tetragonal gold gallium sulfide (AuGaS2) (space group I-42d, no. 122) by PBEsol (remark: without LO-TO splitting) → maximum zone-center phonon frequency (no LO-TO splitting) 357 cm⁻¹
tetragonal As4Ga5Sb (space group I-4, no. 82) by GFN1-xTB (tight binding) (remark: without LO-TO splitting) → maximum zone-center phonon frequency (no LO-TO splitting) 222 cm⁻¹
rhombohedral Ba-Cd-Cu compound Ba2CdCu (space group R3m, no. 160) by PBEsol (remark: without LO-TO splitting) → maximum zone-center phonon frequency (no LO-TO splitting) 144 cm⁻¹
cubic barium aluminum tantalum oxide (Ba2AlTaO6) (space group Fm-3m, no. 225) by r2SCAN+D3(BJ)-ATM (remark: without LO-TO splitting) → maximum zone-center phonon frequency (no LO-TO splitting) 787 cm⁻¹
tetragonal Ti-Fe-Ni compound Ti4FeNi (space group P4/mmm, no. 123) by PBEsol (remark: without LO-TO splitting) → maximum zone-center phonon frequency (no LO-TO splitting) 337 cm⁻¹
tetragonal Pt-Ag-Cu compound Pt2AgCu (space group P4mm, no. 99) by EAM (force field) (remark: without LO-TO splitting) → maximum zone-center phonon frequency (no LO-TO splitting) 208 cm⁻¹
monoclinic Au2HgS2Se2Si (space group C2, no. 5), on the lattice of Ag2HgSiS2Se2 by PET-OMat-S (machine-learned potential) (remark: without LO-TO splitting) → maximum zone-center phonon frequency (no LO-TO splitting) 450 cm⁻¹
rhombohedral lithium hafnium tungsten oxide (Li2HfWO6) (space group R-3, no. 148) by r2SCAN (remark: without LO-TO splitting) → maximum zone-center phonon frequency (no LO-TO splitting) 903 cm⁻¹
cubic CuF6P (space group Fm-3m, no. 225) by vdW-DF3-opt1 (remark: without LO-TO splitting) → maximum zone-center phonon frequency (no LO-TO splitting) 748 cm⁻¹
monoclinic S2Te (space group C2, no. 5), +4.5% shear strain between [001] and [010] by HSE06+D3 (remark: without LO-TO splitting) → maximum zone-center phonon frequency (no LO-TO splitting) 462 cm⁻¹
Ca2Rh2Ag (space group Immm) by HSE06 (remark: without LO-TO splitting) → maximum zone-center phonon frequency (no LO-TO splitting) 233 cm⁻¹
trigonal CsF6NaSe (space group P312, no. 149), -1% biaxial strain in the (0001) plane by r2SCAN (remark: without LO-TO splitting) → maximum zone-center phonon frequency (no LO-TO splitting) 527 cm⁻¹
rhombohedral Y-Ru-Ni compound Y2RuNi3 (space group R-3m, no. 166) by HISS+SOC (remark: without LO-TO splitting) → maximum zone-center phonon frequency (no LO-TO splitting) 265 cm⁻¹
rhombohedral indium sulfide (In2S3) (space group R-3m, no. 166) by r2SCAN+rVV10 (remark: without LO-TO splitting) → maximum zone-center phonon frequency (no LO-TO splitting) 298 cm⁻¹; vs lab value: In2S3 (beta, I41/amd): highest zone-centre phonon 368 cm⁻¹ (300 K, Raman)
monoclinic hafnium zirconium titanium sulfide (HfZrTiS6) (space group Cm, no. 8), +2.4% uniaxial strain along [010], other dimensions held by PET-OMAD-S+D3(BJ) (machine-learned potential) (remark: without LO-TO splitting) → maximum zone-center phonon frequency (no LO-TO splitting) 349 cm⁻¹
tetragonal Ta-Mn compound Ta3Mn (space group P4/mmm, no. 123) by HSE06 (remark: without LO-TO splitting) → maximum zone-center phonon frequency (no LO-TO splitting) 284 cm⁻¹
orthorhombic Zr-Pt compound ZrPt5 (space group Cmmm, no. 65) by SevenNet-0 (machine-learned potential) (remark: without LO-TO splitting) → maximum zone-center phonon frequency (no LO-TO splitting) 150 cm⁻¹
monoclinic magnesium cadmium mercury telluride (MgCd2HgTe4) (space group Pm, no. 6) by PET-OMat-S (machine-learned potential) (remark: without LO-TO splitting) → maximum zone-center phonon frequency (no LO-TO splitting) 236 cm⁻¹
cubic Li-Zr-Ir-Sn compound LiZrIrSn (space group F-43m, no. 216) by LDA (remark: without LO-TO splitting) → maximum zone-center phonon frequency (no LO-TO splitting) 395 cm⁻¹
Y2BiO2 (space group I4/mmm), +3% uniaxial strain along [100] by PET-OMat-S (machine-learned potential) (remark: without LO-TO splitting) → maximum zone-center phonon frequency (no LO-TO splitting) 514 cm⁻¹
Te2O3F2 (space group P-1), +1% biaxial strain in the (001) plane by PET-MAD-S 1.6+D3(BJ) (machine-learned potential) (remark: without LO-TO splitting) → maximum zone-center phonon frequency (no LO-TO splitting) 733 cm⁻¹
orthorhombic strontium zinc oxide (Sr2ZnO3) (space group Immm, no. 71) by vdW-DF-cx (remark: without LO-TO splitting) → maximum zone-center phonon frequency (no LO-TO splitting) 532 cm⁻¹
hexagonal BrHOSr (space group P63mc, no. 186) by HSE06 (remark: without LO-TO splitting) → maximum zone-center phonon frequency (no LO-TO splitting) 3798 cm⁻¹
Al2S2ClBr (space group Cm), -1.2% biaxial strain in the (010) plane by r2SCAN+D3(BJ) (remark: without LO-TO splitting) → maximum zone-center phonon frequency (no LO-TO splitting) 563 cm⁻¹